[PBEsol] Ba₂MgB₂S₆ (C2/m): cell volume per atom = 22 Å³/atom
[r2SCAN] Sc₆Sn₂O (Fm3̄m): cell volume per atom = 20 Å³/atom
[r2SCAN] MoPt₃Pd₃ (P6₃/m): cell volume per atom = 15 Å³/atom
[PET-OMAD-S+D3(BJ) (machine-learned potential)] Sb₂SeTe₂ (C2/m): cell volume per atom = 28 Å³/atom; vs experimental value: Sb2SeTe2 (R-3m): volume 30.32 Å³/atom (302 K, diffraction)
[PET-OMAD-S (machine-learned potential)] Sc2CuAg3Al6 (P-6m2): cell volume per atom = 17 Å³/atom
[PET-MAD-S 1.6 (machine-learned potential)] Hf₂ZnC (Cmcm): cell volume per atom = 15 Å³/atom
[r2SCAN] LaRuNiGa₂ (P4/nmm): cell volume per atom = 18 Å³/atom
[HSE06] Pt₅Pd (P2/m): cell volume per atom = 15 Å³/atom